DFT results

ScSbS (P4/nmm, No. 129) by LAK (remark: doubtful: the k-mesh, or the interpolation on it, may be too coarse) => density of states within about 0.2 eV of the Fermi level 0.030 states/eV per atom
NbCo (P2/m, No. 10) by BLYP => density of states within about 0.2 eV of the Fermi level 1.188 states/eV per atom
Hf3Zr3PtSb2 (P-62m, No. 189) by optB88-vdW => density of states within about 0.2 eV of the Fermi level 0.666 states/eV per atom
Y2Au3Si (Pmm2, No. 25), (100) biaxial strain, ε = +1.5% by HSE06 => density of states within about 0.2 eV of the Fermi level 0.318 states/eV per atom
Au2Pb5 (R-3m, No. 166), at a pressure of 1 GPa by LDA => density of states within about 0.2 eV of the Fermi level 0.528 states/eV per atom
TiNbNi2Zn2 (P-3m1, No. 164), (0001) biaxial strain, ε = +0.75% by HLE17 => density of states within about 0.2 eV of the Fermi level 0.668 states/eV per atom
NbAg3 (Fm-3m, No. 225) by PBEsol => density of states within about 0.2 eV of the Fermi level 0.435 states/eV per atom, mean Fermi velocity 3.990 10⁵ m/s
CaRh3Si2 (P6/mmm, No. 191) by WC => density of states within about 0.2 eV of the Fermi level 0.298 states/eV per atom
PrRuSi (P4/nmm) by HISS => density of states within about 0.2 eV of the Fermi level 0.506 states/eV per atom, spin polarisation near the Fermi level -27.59 %, largest spin moment on one atom 2.103 μB [expt.: ordered moment = 2.67 μB (for Pr, by neutron diffraction)]
PuSb (Fm-3m, No. 225), (001) biaxial strain, ε = +0.75% by PBEsol+SOC => density of states within about 0.2 eV of the Fermi level 3.493 states/eV per atom, largest spin moment on one atom 4.631 μB, largest orbital moment on one atom, in size 3.006 μB [expt.: unstrained PuSb (Fm-3m): ordered moment = 0.75 μB (single crystal, for Pu, neutron diffraction)]
Hf5C4O (R-3m, No. 166), under uniaxial strain of -3% in the [11-20] direction by rev-vdW-DF2 => density of states within about 0.2 eV of the Fermi level 0.281 states/eV per atom
TaWCo6 (I4mm, No. 107) by GAM => density of states within about 0.2 eV of the Fermi level 1.310 states/eV per atom
CaMg3La2Ni4 (C222, No. 21), lattice parameters set to CaMg3La2Pt4 values by LDA => density of states within about 0.2 eV of the Fermi level 0.655 states/eV per atom
TiOsFeAl (F-43m, No. 216) by PBEsol => density of states within about 0.2 eV of the Fermi level 0.831 states/eV per atom, mean Fermi velocity 2.692 10⁵ m/s, spin polarisation near the Fermi level -53.16 %, largest spin moment on one atom 0.840 μB, magnetocrystalline anisotropy (positive for an easy axis) 0.000 meV/atom, magnetocrystalline anisotropy per volume (positive for an easy axis) 0.000 MJ/m³
CsCl-type TiRu by HSE06 => density of states within about 0.2 eV of the Fermi level 0.156 states/eV per atom, mean Fermi velocity 8.871 10⁵ m/s
Nb2MoPt (P4/mmm, No. 123) by r²SCAN => density of states within about 0.2 eV of the Fermi level 0.868 states/eV per atom, mean Fermi velocity 4.039 10⁵ m/s
Hf4TiBN4 (I4/m) by SCAN+rVV10 => density of states within about 0.2 eV of the Fermi level 0.263 states/eV per atom
MnRhAs (P-62m, No. 189), UUD spin structure by rMS-RPBEl => density of states within about 0.2 eV of the Fermi level 0.718 states/eV per atom, spin polarisation near the Fermi level -8.88 %, largest spin moment on one atom 3.833 μB, energy relative to the parallel start 125.7 meV per Mn atom [expt.: MnRhAs (hexagonal Fe2P-type, P-62m): ordered moment = 3.55 μB (for Mn, 6 K, neutron diffraction)]
LaZnAl2Si (I4mm, No. 107) by r2SCAN-L => density of states within about 0.2 eV of the Fermi level 0.492 states/eV per atom
LaCoSn6 (P4/mmm, No. 123), at a pressure of 0.5 GPa by r2SCAN+rVV10 => density of states within about 0.2 eV of the Fermi level 0.788 states/eV per atom
AgMn2GaTe4 (I-42m) by r²SCAN (remark: not the ground state) => density of states within about 0.2 eV of the Fermi level 0.028 states/eV per atom, spin polarisation near the Fermi level 18.62 %, largest spin moment on one atom 4.264 μB
famatinite-type Cu3AsSe4, +5.4% [100]/[001] shear strain by HSE06 => density of states within about 0.2 eV of the Fermi level 0.064 states/eV per atom
CsCl-type LaSb (Pm-3m) by rSCAN => density of states within about 0.2 eV of the Fermi level 0.535 states/eV per atom, mean Fermi velocity 3.602 10⁵ m/s
NbTe (P63/mmc, No. 194) by AM05 => density of states within about 0.2 eV of the Fermi level 0.745 states/eV per atom, mean Fermi velocity 4.459 10⁵ m/s, shear modulus (Hill average) 65.05 GPa, Young's modulus (Hill average) 167.2 GPa, elastic constant C11 163.6 GPa, elastic constant C12 82.47 GPa
Nb6NiBi2 (P-62m, No. 189), lattice parameters set to Mn6NiBi2 values by r2SCAN+rVV10 => density of states within about 0.2 eV of the Fermi level 0.774 states/eV per atom
Sc4FeAl3 (P4/mmm), +2.4% biaxial strain in the (001) plane by PBEsol => density of states within about 0.2 eV of the Fermi level 0.412 states/eV per atom, mean in-plane stress, positive in tension 2.145 GPa
Ta5VRhNi (Pmm2, No. 25) by HSE06 => density of states within about 0.2 eV of the Fermi level 0.517 states/eV per atom
Pt5Al3 (Cmmm, No. 65) by HSE12s+SOC => density of states within about 0.2 eV of the Fermi level 0.259 states/eV per atom
SrAg2Ga3 (P6/mmm, No. 191) by WC => density of states within about 0.2 eV of the Fermi level 0.294 states/eV per atom
A15 Ti3Ir, under uniaxial strain of +1% in the [001] direction by r2SCAN+SOC => density of states within about 0.2 eV of the Fermi level 1.241 states/eV per atom, energy relative to the unstrained cell 0.141 meV/atom, uniaxial stress, positive in tension 0.412 GPa
NpCuSbO (P4/nmm) by LDA => density of states within about 0.2 eV of the Fermi level 1.490 states/eV per atom, spin polarisation near the Fermi level 88.26 %, largest spin moment on one atom 3.369 μB
NbAu2 (P6/mmm), +1% biaxial strain in the (0001) plane by rMS-RPBEl => density of states within about 0.2 eV of the Fermi level 0.318 states/eV per atom, energy relative to the unstrained cell 4.337 meV/atom, mean in-plane stress, positive in tension 4.220 GPa